Relaxed structures from a DFT study of Cu on Mo's site in MoTe2 (P63/mmc)

They can include metastable forms and reference structures, such as a clean host or a free molecule. Learned potentials proposed many of the starting structures, and made any amorphous part.

A periodic cell (CuMo37Te76, charge -3, net moment 2 μB), relaxed in r2SCAN+rVV10 with forces of up to 0.11 eV/Å left:
114
Lattice="-12.3977 -9.2029 0 -14.1688 6.1353 0 -7.0844 0 -14.1809" pbc="T T T"
Te -28.249 -2.112 -12.494
Te -10.666 -2.089 -12.462
Te -17.708 -1.996 -12.487
Te -12.408 0.981 -12.471
Te -17.648 4.047 -12.469
Te -17.61 -8.232 -12.41
Te -26.523 -5.15 -12.418
Te -16.006 -5.153 -12.367
Te -22.993 -5.117 -12.431
Te -19.479 -5.096 -12.372
Te -24.759 -2.052 -12.427
Te -14.178 -2.074 -12.418
Te -21.238 -2.012 -12.442
Te -26.588 0.987 -12.436
Te -23.032 1.039 -12.433
Te -19.473 1.036 -12.419
Te -15.919 1.005 -12.439
Te -8.911 0.998 -12.395
Te -21.246 4.088 -12.413
Cu -19.455 -8.258 -10.644
Mo -15.739 -7.276 -10.638
Mo -28.305 -4.12 -10.638
Mo -24.759 -4.097 -10.638
Mo -14.166 -4.118 -10.635
Mo -21.284 -4.015 -10.633
Mo -17.764 -3.927 -10.633
Mo -26.552 -1.063 -10.637
Mo -8.952 -1.137 -10.638
Mo -23.001 -0.984 -10.637
Mo -19.444 -1.017 -10.636
Mo -15.954 -1.02 -10.637
Mo -12.393 -1.031 -10.636
Mo -24.836 2.026 -10.635
Mo -21.255 2.045 -10.636
Mo -17.665 2.038 -10.637
Mo -14.141 1.986 -10.637
Mo -10.757 2.052 -10.637
Mo -19.362 4.985 -10.639
Te -17.62 -8.224 -8.875
Te -16.005 -5.156 -8.906
Te -19.48 -5.058 -8.859
Te -14.179 -2.073 -8.854
Te -19.471 1.036 -8.854
Te -8.904 1.009 -8.886
Te -21.245 4.091 -8.861
Te -14.125 4.054 -8.856
Te -12.419 -5.151 -8.837
Te -22.996 -5.118 -8.843
Te -28.251 -2.113 -8.782
Te -24.759 -2.053 -8.847
Te -10.665 -2.086 -8.809
Te -21.237 -2.01 -8.831
Te -17.706 -1.992 -8.784
Te -23.031 1.038 -8.838
Te -15.919 1.005 -8.835
Te -12.406 0.982 -8.802
Te -17.648 4.048 -8.806
Te -19.478 -7.157 -5.356
Te -15.936 -7.155 -5.35
Te -21.255 -4.086 -5.358
Te -17.709 -4.089 -5.361
Te -8.856 -1.023 -5.353
Te -5.31 -1.023 -5.35
Te -10.623 2.047 -5.355
Te -12.396 -7.155 -5.332
Te -24.797 -4.087 -5.344
Te -14.17 -4.091 -5.344
Te -10.631 -4.093 -5.338
Te -23.028 -1.024 -5.339
Te -19.484 -1.019 -5.344
Te -15.935 -1.022 -5.34
Te -12.399 -1.028 -5.34
Te -21.257 2.043 -5.344
Te -17.712 2.045 -5.34
Te -14.169 2.051 -5.341
Te -15.936 5.112 -5.338
Mo -19.48 -5.106 -3.561
Mo -17.711 -2.047 -3.55
Mo -12.395 1.024 -3.551
Mo -8.854 1.021 -3.557
Mo -5.309 1.023 -3.552
Mo -14.172 -8.18 -3.541
Mo -23.026 -5.111 -3.546
Mo -15.941 -5.109 -3.547
Mo -12.401 -5.106 -3.535
Mo -8.86 -5.114 -3.542
Mo -14.17 -2.051 -3.541
Mo -24.792 -2.048 -3.537
Mo -21.255 -2.044 -3.545
Mo -10.625 -2.047 -3.544
Mo -7.085 -2.046 -3.549
Mo -19.485 1.024 -3.544
Mo -15.939 1.024 -3.543
Mo -17.71 4.092 -3.543
Mo -14.167 4.094 -3.54
Te -21.248 -4.094 -1.754
Te -19.479 -1.023 -1.751
Te -8.851 -1.02 -1.753
Te -5.315 -1.02 -1.751
Te -10.621 2.043 -1.755
Te -7.083 2.05 -1.76
Te -15.941 -7.154 -1.745
Te -12.398 -7.155 -1.738
Te -24.791 -4.091 -1.735
Te -17.713 -4.09 -1.75
Te -14.169 -4.092 -1.731
Te -10.63 -4.089 -1.731
Te -7.089 -4.09 -1.745
Te -23.024 -1.024 -1.736
Te -15.942 -1.024 -1.747
Te -12.396 -1.019 -1.749
Te -17.711 2.046 -1.747
Te -14.164 2.046 -1.745
Te -15.94 5.117 -1.736

A periodic cell (CuMo37Te76, charge -3, net moment 2 μB), relaxed in r2SCAN+rVV10:
114
Lattice="-12.3977 -9.2029 0 -14.1688 6.1353 0 -7.0844 0 -14.1809" pbc="T T T"
Te -28.24 -2.116 -12.496
Te -10.669 -2.087 -12.46
Te -21.233 -1.996 -12.457
Te -17.711 -1.991 -12.493
Te -12.426 0.97 -12.486
Te -17.649 4.051 -12.467
Te -17.61 -8.223 -12.405
Te -26.52 -5.154 -12.42
Te -16.009 -5.159 -12.363
Te -22.977 -5.126 -12.412
Te -19.481 -5.087 -12.381
Te -24.752 -2.057 -12.427
Te -14.182 -2.079 -12.419
Te -26.587 0.984 -12.436
Te -23.032 1.04 -12.432
Te -19.473 1.043 -12.421
Te -15.924 1.004 -12.437
Te -8.917 0.996 -12.395
Te -21.246 4.09 -12.414
Cu -19.46 -8.249 -10.643
Mo -15.728 -7.288 -10.638
Mo -28.3 -4.122 -10.638
Mo -24.76 -4.1 -10.638
Mo -14.167 -4.12 -10.636
Mo -21.257 -3.974 -10.634
Mo -17.76 -3.912 -10.633
Mo -26.546 -1.067 -10.637
Mo -8.949 -1.138 -10.638
Mo -22.996 -0.987 -10.637
Mo -19.447 -1.008 -10.636
Mo -15.957 -1.026 -10.638
Mo -12.401 -1.033 -10.636
Mo -24.836 2.026 -10.636
Mo -21.255 2.045 -10.636
Mo -17.668 2.042 -10.637
Mo -14.145 1.984 -10.637
Mo -10.781 2.007 -10.638
Mo -19.366 4.992 -10.638
Te -17.619 -8.216 -8.879
Te -16.008 -5.162 -8.91
Te -22.98 -5.126 -8.862
Te -19.482 -5.053 -8.855
Te -14.183 -2.078 -8.853
Te -19.471 1.043 -8.852
Te -8.91 1.007 -8.885
Te -14.122 4.049 -8.855
Te -21.245 4.092 -8.86
Te -12.417 -5.154 -8.838
Te -28.241 -2.117 -8.78
Te -24.752 -2.057 -8.847
Te -10.667 -2.085 -8.812
Te -21.234 -1.994 -8.817
Te -17.709 -1.987 -8.778
Te -23.032 1.039 -8.84
Te -15.924 1.004 -8.837
Te -12.424 0.971 -8.789
Te -17.649 4.052 -8.808
Te -19.478 -7.157 -5.356
Te -15.936 -7.156 -5.35
Te -21.255 -4.086 -5.359
Te -17.709 -4.09 -5.361
Te -8.856 -1.024 -5.354
Te -5.31 -1.023 -5.35
Te -10.623 2.047 -5.355
Te -12.396 -7.155 -5.331
Te -24.797 -4.088 -5.344
Te -14.17 -4.091 -5.344
Te -10.631 -4.093 -5.338
Te -23.028 -1.023 -5.338
Te -19.484 -1.019 -5.343
Te -15.935 -1.022 -5.34
Te -12.399 -1.028 -5.34
Te -21.257 2.043 -5.343
Te -17.712 2.045 -5.34
Te -14.17 2.051 -5.34
Te -15.937 5.112 -5.338
Mo -19.48 -5.106 -3.56
Mo -12.396 1.024 -3.551
Mo -8.854 1.021 -3.557
Mo -5.309 1.022 -3.552
Mo -14.172 -8.181 -3.541
Mo -23.026 -5.111 -3.547
Mo -15.94 -5.109 -3.546
Mo -12.401 -5.106 -3.535
Mo -8.86 -5.114 -3.542
Mo -14.17 -2.05 -3.54
Mo -24.792 -2.049 -3.537
Mo -21.255 -2.044 -3.545
Mo -17.711 -2.048 -3.549
Mo -10.625 -2.047 -3.544
Mo -7.085 -2.046 -3.549
Mo -19.485 1.024 -3.543
Mo -15.939 1.024 -3.542
Mo -17.71 4.092 -3.543
Mo -14.166 4.094 -3.54
Te -21.248 -4.095 -1.754
Te -19.479 -1.023 -1.751
Te -8.851 -1.02 -1.753
Te -5.316 -1.021 -1.751
Te -10.621 2.043 -1.756
Te -7.083 2.05 -1.76
Te -15.941 -7.154 -1.745
Te -12.398 -7.156 -1.738
Te -24.791 -4.091 -1.736
Te -17.712 -4.091 -1.749
Te -14.168 -4.092 -1.73
Te -10.63 -4.089 -1.73
Te -7.089 -4.09 -1.745
Te -23.024 -1.024 -1.736
Te -15.942 -1.023 -1.746
Te -12.396 -1.019 -1.749
Te -17.712 2.046 -1.746
Te -14.164 2.046 -1.745
Te -15.94 5.116 -1.736

A periodic cell (CuMo37Te76, charge -2, net moment 1 μB), relaxed in r2SCAN+rVV10 with forces of up to 0.12 eV/Å left:
114
Lattice="-12.3977 -9.2029 0 -14.1688 6.1353 0 -7.0844 0 -14.1809" pbc="T T T"
Te -28.273 -2.116 -12.495
Te -10.665 -2.097 -12.474
Te -17.702 -1.997 -12.475
Te -12.392 0.973 -12.471
Te -17.639 4.03 -12.482
Te -17.631 -8.258 -12.379
Te -26.524 -5.151 -12.41
Te -22.992 -5.108 -12.432
Te -19.49 -5.058 -12.386
Te -16.002 -5.144 -12.381
Te -14.175 -2.077 -12.418
Te -24.768 -2.05 -12.425
Te -21.246 -2.001 -12.444
Te -26.587 0.982 -12.43
Te -23.032 1.033 -12.439
Te -19.466 1.032 -12.422
Te -15.912 1.001 -12.444
Te -8.86 1.002 -12.351
Te -21.243 4.064 -12.417
Cu -19.433 -8.207 -10.643
Mo -15.756 -7.249 -10.637
Mo -28.323 -4.121 -10.638
Mo -24.754 -4.098 -10.636
Mo -14.172 -4.124 -10.636
Mo -21.289 -3.999 -10.632
Mo -17.754 -3.948 -10.633
Mo -8.95 -1.161 -10.638
Mo -26.571 -1.073 -10.636
Mo -23.015 -0.982 -10.636
Mo -19.449 -1.013 -10.636
Mo -15.946 -1.016 -10.636
Mo -12.379 -1.046 -10.637
Mo -24.826 2.029 -10.636
Mo -21.258 2.033 -10.636
Mo -17.655 2.038 -10.637
Mo -14.135 1.978 -10.638
Mo -10.742 2.058 -10.636
Mo -19.352 4.945 -10.638
Te -17.639 -8.251 -8.906
Te -16 -5.146 -8.891
Te -19.49 -5.036 -8.857
Te -14.174 -2.076 -8.854
Te -19.466 1.031 -8.851
Te -8.854 1.011 -8.931
Te -21.244 4.066 -8.858
Te -14.128 4.051 -8.865
Te -12.416 -5.155 -8.842
Te -22.995 -5.109 -8.837
Te -28.274 -2.117 -8.78
Te -24.769 -2.051 -8.846
Te -10.664 -2.095 -8.8
Te -21.247 -1.998 -8.826
Te -17.702 -1.993 -8.795
Te -23.032 1.034 -8.832
Te -15.911 1.003 -8.83
Te -12.394 0.974 -8.803
Te -17.639 4.032 -8.793
Te -19.478 -7.155 -5.353
Te -21.252 -4.085 -5.357
Te -17.71 -4.088 -5.358
Te -15.938 -7.157 -5.346
Te -12.396 -7.153 -5.337
Te -24.797 -4.088 -5.343
Te -14.171 -4.088 -5.346
Te -10.631 -4.091 -5.339
Te -23.028 -1.022 -5.342
Te -19.484 -1.019 -5.346
Te -15.935 -1.021 -5.342
Te -12.398 -1.026 -5.34
Te -8.855 -1.023 -5.348
Te -5.311 -1.024 -5.347
Te -21.259 2.041 -5.345
Te -17.712 2.044 -5.341
Te -14.168 2.049 -5.341
Te -10.621 2.045 -5.348
Te -15.936 5.11 -5.338
Mo -19.479 -5.107 -3.557
Mo -17.711 -2.046 -3.55
Mo -8.85 1.023 -3.551
Mo -14.168 -8.18 -3.544
Mo -23.022 -5.112 -3.549
Mo -15.94 -5.109 -3.547
Mo -12.402 -5.106 -3.538
Mo -8.861 -5.113 -3.542
Mo -24.795 -2.045 -3.542
Mo -21.255 -2.045 -3.546
Mo -14.169 -2.048 -3.541
Mo -10.624 -2.046 -3.543
Mo -7.085 -2.048 -3.549
Mo -19.486 1.024 -3.545
Mo -15.938 1.024 -3.543
Mo -12.396 1.023 -3.548
Mo -5.311 1.023 -3.548
Mo -17.71 4.09 -3.544
Mo -14.166 4.09 -3.54
Te -21.249 -4.093 -1.754
Te -19.481 -1.022 -1.751
Te -8.851 -1.021 -1.751
Te -5.316 -1.022 -1.751
Te -10.622 2.044 -1.754
Te -7.081 2.051 -1.754
Te -15.939 -7.155 -1.749
Te -12.398 -7.155 -1.742
Te -24.791 -4.092 -1.743
Te -17.713 -4.088 -1.75
Te -14.17 -4.09 -1.735
Te -10.632 -4.088 -1.734
Te -7.089 -4.09 -1.744
Te -23.026 -1.024 -1.742
Te -15.943 -1.023 -1.746
Te -12.397 -1.02 -1.746
Te -17.713 2.043 -1.748
Te -14.165 2.044 -1.742
Te -15.94 5.114 -1.742

A periodic cell (CuMo37Te76, charge -1, net moment 2 μB), relaxed in r2SCAN+rVV10 with forces of up to 0.12 eV/Å left:
114
Lattice="-12.3977 -9.2029 0 -14.1688 6.1353 0 -7.0844 0 -14.1809" pbc="T T T"
Te -23.028 -5.084 -12.451
Te -28.279 -2.083 -12.494
Te -10.663 -2.057 -12.48
Te -21.249 -1.974 -12.466
Te -17.705 -1.97 -12.496
Te -12.392 1.007 -12.483
Te -17.648 4.067 -12.482
Te -26.542 -5.123 -12.407
Te -15.974 -5.126 -12.402
Te -24.776 -2.022 -12.424
Te -14.168 -2.043 -12.406
Te -26.581 1.015 -12.435
Te -19.466 1.05 -12.408
Te -15.913 1.026 -12.441
Te -23.034 1.059 -12.431
Te -21.24 4.09 -12.434
Te -17.663 -8.233 -12.32
Te -19.494 -5.036 -12.32
Te -8.815 1.043 -12.264
Cu -19.404 -7.267 -10.629
Mo -15.76 -7.216 -10.635
Mo -28.337 -4.08 -10.635
Mo -24.768 -4.071 -10.637
Mo -14.167 -4.107 -10.636
Mo -21.362 -3.949 -10.639
Mo -17.68 -3.899 -10.64
Mo -8.92 -1.169 -10.635
Mo -26.576 -1.034 -10.636
Mo -22.999 -0.969 -10.637
Mo -19.457 -1.022 -10.637
Mo -15.967 -1 -10.636
Mo -12.365 -0.993 -10.636
Mo -14.132 1.995 -10.637
Mo -24.833 2.067 -10.636
Mo -21.26 2.072 -10.635
Mo -17.651 2.072 -10.636
Mo -10.764 2.102 -10.639
Mo -19.385 4.947 -10.632
Te -19.494 -5.044 -8.967
Te -8.822 1.034 -9.002
Te -17.656 -8.235 -8.939
Te -15.976 -5.123 -8.872
Te -14.168 -2.042 -8.866
Te -19.465 1.048 -8.864
Te -14.143 4.08 -8.866
Te -23.027 -5.084 -8.826
Te -12.411 -5.12 -8.836
Te -28.278 -2.081 -8.776
Te -10.663 -2.058 -8.792
Te -24.775 -2.022 -8.85
Te -21.249 -1.975 -8.811
Te -17.707 -1.973 -8.778
Te -15.912 1.026 -8.831
Te -12.39 1.009 -8.792
Te -23.034 1.059 -8.842
Te -21.242 4.089 -8.834
Te -17.644 4.065 -8.786
Te -17.712 -4.09 -5.35
Te -19.48 -7.157 -5.348
Te -15.941 -7.158 -5.345
Te -12.397 -7.155 -5.339
Te -24.798 -4.088 -5.343
Te -21.252 -4.087 -5.349
Te -14.172 -4.089 -5.343
Te -10.628 -4.092 -5.338
Te -23.028 -1.021 -5.339
Te -19.484 -1.019 -5.342
Te -15.936 -1.021 -5.34
Te -12.399 -1.026 -5.339
Te -8.856 -1.02 -5.347
Te -5.311 -1.021 -5.344
Te -21.258 2.04 -5.343
Te -17.712 2.045 -5.34
Te -10.621 2.045 -5.348
Te -14.169 2.05 -5.34
Te -15.936 5.111 -5.338
Mo -19.481 -5.111 -3.551
Mo -14.168 -8.178 -3.545
Mo -23.023 -5.112 -3.549
Mo -15.941 -5.112 -3.546
Mo -12.401 -5.11 -3.542
Mo -8.858 -5.114 -3.539
Mo -24.797 -2.045 -3.542
Mo -21.255 -2.045 -3.545
Mo -17.711 -2.045 -3.548
Mo -14.17 -2.047 -3.541
Mo -10.625 -2.045 -3.544
Mo -7.085 -2.047 -3.549
Mo -19.485 1.025 -3.543
Mo -15.938 1.024 -3.543
Mo -12.396 1.025 -3.549
Mo -8.851 1.024 -3.548
Mo -5.313 1.024 -3.545
Mo -17.71 4.091 -3.543
Mo -14.167 4.091 -3.539
Te -21.251 -4.093 -1.753
Te -8.851 -1.021 -1.751
Te -5.317 -1.023 -1.751
Te -10.625 2.044 -1.752
Te -15.938 -7.157 -1.747
Te -12.399 -7.156 -1.744
Te -24.792 -4.09 -1.744
Te -17.714 -4.089 -1.749
Te -14.17 -4.092 -1.742
Te -10.631 -4.089 -1.74
Te -7.087 -4.089 -1.744
Te -23.028 -1.026 -1.741
Te -19.482 -1.022 -1.75
Te -15.943 -1.022 -1.746
Te -12.397 -1.019 -1.749
Te -17.712 2.046 -1.747
Te -14.166 2.044 -1.743
Te -7.083 2.049 -1.75
Te -15.941 5.118 -1.743

A periodic cell (CuMo37Te76, charge -1, net moment 2 μB), relaxed in r2SCAN+rVV10:
114
Lattice="-12.3977 -9.2029 0 -14.1688 6.1353 0 -7.0844 0 -14.1809" pbc="T T T"
Te -28.267 -2.087 -12.498
Te -10.675 -2.062 -12.482
Te -21.242 -1.954 -12.479
Te -17.707 -1.959 -12.505
Te -12.413 0.992 -12.499
Te -17.644 4.074 -12.484
Te -26.534 -5.127 -12.411
Te -23.005 -5.097 -12.425
Te -15.974 -5.131 -12.389
Te -24.768 -2.029 -12.426
Te -14.176 -2.048 -12.407
Te -26.579 1.01 -12.434
Te -15.919 1.028 -12.436
Te -23.036 1.059 -12.429
Te -19.467 1.059 -12.413
Te -21.244 4.095 -12.428
Te -17.668 -8.214 -12.317
Te -19.484 -5.026 -12.331
Te -8.829 1.033 -12.261
Cu -19.423 -7.251 -10.632
Mo -15.748 -7.237 -10.633
Mo -28.325 -4.084 -10.636
Mo -24.769 -4.074 -10.637
Mo -14.161 -4.106 -10.635
Mo -21.319 -3.907 -10.641
Mo -17.682 -3.875 -10.641
Mo -8.944 -1.175 -10.634
Mo -26.566 -1.04 -10.636
Mo -22.997 -0.975 -10.637
Mo -19.455 -1.007 -10.638
Mo -15.971 -1.004 -10.636
Mo -12.379 -0.999 -10.635
Mo -14.13 1.996 -10.637
Mo -10.796 2.041 -10.637
Mo -24.836 2.065 -10.635
Mo -21.259 2.068 -10.635
Mo -17.66 2.08 -10.636
Mo -19.377 4.965 -10.634
Te -19.483 -5.041 -8.964
Te -8.834 1.027 -9.007
Te -17.662 -8.219 -8.945
Te -23.002 -5.095 -8.853
Te -15.976 -5.127 -8.884
Te -14.177 -2.048 -8.862
Te -19.466 1.057 -8.86
Te -14.135 4.076 -8.863
Te -12.41 -5.126 -8.836
Te -28.263 -2.088 -8.772
Te -10.676 -2.063 -8.787
Te -24.766 -2.03 -8.847
Te -21.241 -1.958 -8.798
Te -17.71 -1.964 -8.771
Te -15.919 1.028 -8.837
Te -12.413 0.993 -8.774
Te -23.036 1.058 -8.843
Te -21.243 4.095 -8.84
Te -17.643 4.073 -8.787
Te -19.48 -7.157 -5.348
Te -15.941 -7.158 -5.346
Te -12.396 -7.155 -5.339
Te -24.797 -4.089 -5.342
Te -21.251 -4.087 -5.349
Te -17.711 -4.09 -5.35
Te -14.171 -4.089 -5.343
Te -10.628 -4.093 -5.338
Te -23.028 -1.022 -5.339
Te -19.484 -1.018 -5.34
Te -15.936 -1.021 -5.339
Te -12.4 -1.027 -5.338
Te -8.857 -1.021 -5.347
Te -5.312 -1.022 -5.344
Te -21.258 2.04 -5.344
Te -17.712 2.045 -5.339
Te -10.621 2.045 -5.349
Te -14.17 2.05 -5.339
Te -15.936 5.111 -5.337
Mo -19.479 -5.111 -3.55
Mo -7.086 -2.048 -3.55
Mo -14.168 -8.179 -3.546
Mo -23.023 -5.112 -3.548
Mo -15.94 -5.112 -3.546
Mo -12.401 -5.11 -3.541
Mo -8.858 -5.114 -3.539
Mo -24.796 -2.046 -3.541
Mo -21.255 -2.045 -3.544
Mo -17.711 -2.046 -3.548
Mo -14.171 -2.048 -3.54
Mo -10.625 -2.046 -3.544
Mo -19.485 1.025 -3.543
Mo -15.939 1.024 -3.542
Mo -12.397 1.025 -3.549
Mo -8.852 1.024 -3.549
Mo -5.313 1.024 -3.546
Mo -17.71 4.091 -3.543
Mo -14.166 4.092 -3.538
Te -21.25 -4.093 -1.753
Te -12.397 -1.018 -1.75
Te -8.851 -1.021 -1.752
Te -5.318 -1.024 -1.752
Te -10.625 2.044 -1.752
Te -7.084 2.049 -1.75
Te -15.938 -7.157 -1.747
Te -12.399 -7.157 -1.744
Te -24.791 -4.09 -1.743
Te -17.712 -4.09 -1.748
Te -14.17 -4.092 -1.741
Te -10.63 -4.09 -1.74
Te -7.088 -4.089 -1.744
Te -23.027 -1.026 -1.74
Te -19.481 -1.022 -1.75
Te -15.944 -1.021 -1.746
Te -17.712 2.046 -1.747
Te -14.166 2.044 -1.743
Te -15.94 5.118 -1.743

A periodic cell (CuMo37Te76, charge +1, net moment 2 μB), relaxed in r2SCAN+rVV10:
114
Lattice="-12.3977 -9.2029 0 -14.1688 6.1353 0 -7.0844 0 -14.1809" pbc="T T T"
Te -23.064 -5.101 -12.457
Te -28.279 -2.095 -12.501
Te -10.691 -2.073 -12.491
Te -21.262 -2.004 -12.482
Te -17.733 -2.007 -12.509
Te -12.45 0.988 -12.493
Te -17.672 4.052 -12.496
Te -26.578 -5.141 -12.404
Te -15.949 -5.126 -12.419
Te -14.19 -2.053 -12.407
Te -24.788 -2.042 -12.427
Te -26.576 1.005 -12.432
Te -23.046 1.03 -12.438
Te -19.498 1.016 -12.405
Te -15.962 1 -12.436
Te -21.27 4.085 -12.437
Te -17.665 -8.213 -12.27
Te -19.505 -5.102 -12.255
Te -8.894 1.025 -12.248
Cu -19.453 -7.184 -10.634
Mo -15.733 -7.198 -10.634
Mo -28.38 -4.09 -10.635
Mo -24.796 -4.088 -10.637
Mo -14.169 -4.112 -10.634
Mo -21.396 -3.959 -10.636
Mo -17.646 -3.922 -10.634
Mo -8.964 -1.183 -10.634
Mo -26.58 -1.052 -10.635
Mo -19.478 -1.07 -10.635
Mo -23.004 -1 -10.636
Mo -16.007 -1.037 -10.634
Mo -12.386 -1.008 -10.635
Mo -14.18 1.974 -10.636
Mo -24.819 2.057 -10.635
Mo -21.289 2.053 -10.635
Mo -17.702 2.063 -10.634
Mo -10.833 2.081 -10.636
Mo -19.397 4.935 -10.635
Te -17.664 -8.213 -8.998
Te -19.507 -5.102 -9.015
Te -8.893 1.025 -9.022
Te -14.19 -2.053 -8.861
Te -19.498 1.015 -8.865
Te -14.178 4.062 -8.869
Te -23.065 -5.099 -8.816
Te -15.951 -5.127 -8.849
Te -12.405 -5.132 -8.838
Te -28.278 -2.097 -8.77
Te -10.692 -2.074 -8.778
Te -24.787 -2.043 -8.846
Te -21.263 -2.004 -8.792
Te -17.734 -2.007 -8.76
Te -23.045 1.03 -8.832
Te -15.96 1.002 -8.834
Te -12.449 0.989 -8.778
Te -21.269 4.086 -8.832
Te -17.672 4.053 -8.772
Te -19.48 -7.158 -5.343
Te -15.942 -7.158 -5.343
Te -12.395 -7.157 -5.343
Te -24.799 -4.089 -5.341
Te -21.249 -4.09 -5.345
Te -17.712 -4.092 -5.345
Te -14.17 -4.088 -5.342
Te -10.626 -4.092 -5.338
Te -23.026 -1.021 -5.339
Te -19.483 -1.018 -5.339
Te -15.936 -1.021 -5.338
Te -12.4 -1.026 -5.337
Te -8.858 -1.016 -5.346
Te -5.311 -1.017 -5.343
Te -21.257 2.043 -5.342
Te -17.712 2.045 -5.339
Te -10.621 2.044 -5.347
Te -14.171 2.051 -5.339
Te -15.936 5.111 -5.336
Mo -7.086 -2.044 -3.551
Mo -14.167 -8.178 -3.548
Mo -23.024 -5.113 -3.549
Mo -19.48 -5.115 -3.546
Mo -15.939 -5.112 -3.544
Mo -12.399 -5.114 -3.546
Mo -8.856 -5.113 -3.54
Mo -24.797 -2.045 -3.544
Mo -21.254 -2.045 -3.545
Mo -17.711 -2.046 -3.547
Mo -14.17 -2.048 -3.54
Mo -10.625 -2.045 -3.545
Mo -19.484 1.026 -3.543
Mo -15.939 1.025 -3.543
Mo -12.397 1.025 -3.549
Mo -8.852 1.025 -3.545
Mo -5.314 1.025 -3.542
Mo -17.711 4.093 -3.544
Mo -14.168 4.093 -3.537
Te -21.251 -4.093 -1.754
Te -19.481 -1.02 -1.751
Te -12.397 -1.018 -1.752
Te -8.852 -1.022 -1.752
Te -5.318 -1.023 -1.753
Te -10.627 2.045 -1.752
Te -15.935 -7.157 -1.747
Te -12.397 -7.157 -1.748
Te -24.792 -4.087 -1.745
Te -17.712 -4.089 -1.748
Te -14.166 -4.095 -1.744
Te -10.631 -4.092 -1.745
Te -7.085 -4.086 -1.747
Te -23.027 -1.026 -1.744
Te -15.943 -1.021 -1.747
Te -17.711 2.047 -1.748
Te -14.166 2.045 -1.745
Te -7.085 2.048 -1.746
Te -15.942 5.121 -1.744

A periodic cell (CuMo37Te76, charge +3), relaxed in r2SCAN+rVV10:
114
Lattice="-12.3977 -9.2029 0 -14.1688 6.1353 0 -7.0844 0 -14.1809" pbc="T T T"
Te -23.025 -5.063 -12.458
Te -28.261 -2.04 -12.485
Te -21.228 -1.964 -12.489
Te -17.695 -1.97 -12.501
Te -10.657 -2.031 -12.517
Te -12.411 1.028 -12.499
Te -17.644 4.101 -12.504
Te -26.547 -5.092 -12.373
Te -15.911 -5.077 -12.441
Te -24.763 -2 -12.418
Te -14.148 -2.001 -12.384
Te -15.926 1.05 -12.429
Te -26.537 1.06 -12.419
Te -23.014 1.062 -12.421
Te -19.459 1.056 -12.371
Te -21.235 4.123 -12.438
Te -17.634 -8.186 -12.26
Te -19.475 -5.042 -12.229
Te -8.866 1.042 -12.191
Cu -19.384 -7.127 -10.625
Mo -15.708 -7.108 -10.624
Mo -14.148 -4.079 -10.623
Mo -28.38 -4.037 -10.622
Mo -24.731 -4.043 -10.621
Mo -21.387 -3.891 -10.62
Mo -17.571 -3.885 -10.623
Mo -8.954 -1.215 -10.621
Mo -19.451 -1.064 -10.621
Mo -26.554 -1.001 -10.622
Mo -22.969 -0.991 -10.621
Mo -15.985 -0.984 -10.623
Mo -12.314 -0.957 -10.622
Mo -14.131 2 -10.623
Mo -24.775 2.132 -10.622
Mo -21.276 2.106 -10.622
Mo -17.647 2.136 -10.622
Mo -10.837 2.14 -10.621
Mo -19.368 4.943 -10.622
Te -8.865 1.043 -9.054
Te -17.634 -8.184 -8.986
Te -19.472 -5.042 -9.014
Te -14.149 -2.002 -8.861
Te -19.459 1.057 -8.874
Te -14.151 4.109 -8.871
Te -23.026 -5.063 -8.783
Te -15.91 -5.077 -8.805
Te -12.369 -5.075 -8.826
Te -28.263 -2.039 -8.759
Te -24.764 -1.998 -8.825
Te -21.227 -1.963 -8.752
Te -15.925 1.049 -8.817
Te -23.016 1.062 -8.823
Te -21.235 4.122 -8.803
Te -17.693 -1.971 -8.744
Te -10.658 -2.033 -8.726
Te -12.414 1.027 -8.745
Te -17.643 4.1 -8.739
Te -19.482 -7.16 -5.322
Te -15.943 -7.158 -5.322
Te -12.395 -7.156 -5.323
Te -24.797 -4.089 -5.319
Te -21.248 -4.091 -5.32
Te -17.713 -4.093 -5.323
Te -14.17 -4.088 -5.321
Te -10.625 -4.094 -5.313
Te -23.027 -1.02 -5.315
Te -19.484 -1.018 -5.312
Te -15.937 -1.022 -5.318
Te -12.401 -1.025 -5.313
Te -8.858 -1.016 -5.324
Te -5.313 -1.019 -5.32
Te -21.258 2.042 -5.322
Te -17.714 2.045 -5.318
Te -10.62 2.043 -5.324
Te -14.172 2.051 -5.32
Te -15.937 5.112 -5.318
Mo -14.166 -8.178 -3.529
Mo -23.023 -5.114 -3.526
Mo -19.478 -5.117 -3.523
Mo -15.939 -5.111 -3.524
Mo -12.401 -5.116 -3.524
Mo -8.855 -5.114 -3.515
Mo -24.798 -2.042 -3.522
Mo -21.258 -2.046 -3.522
Mo -17.709 -2.048 -3.525
Mo -14.171 -2.049 -3.519
Mo -10.624 -2.045 -3.523
Mo -7.089 -2.049 -3.529
Mo -19.486 1.029 -3.522
Mo -15.94 1.025 -3.524
Mo -12.398 1.029 -3.528
Mo -8.853 1.023 -3.521
Mo -5.314 1.025 -3.522
Mo -17.709 4.092 -3.524
Mo -14.169 4.09 -3.52
Te -15.933 -7.158 -1.728
Te -12.401 -7.158 -1.725
Te -24.793 -4.087 -1.728
Te -21.249 -4.093 -1.733
Te -17.71 -4.091 -1.726
Te -14.166 -4.094 -1.724
Te -10.634 -4.092 -1.723
Te -7.086 -4.086 -1.723
Te -23.029 -1.027 -1.719
Te -19.481 -1.021 -1.731
Te -15.943 -1.02 -1.728
Te -12.398 -1.017 -1.733
Te -8.852 -1.024 -1.729
Te -5.318 -1.025 -1.736
Te -17.711 2.046 -1.729
Te -14.168 2.046 -1.725
Te -10.629 2.045 -1.73
Te -7.083 2.046 -1.724
Te -15.941 5.122 -1.727
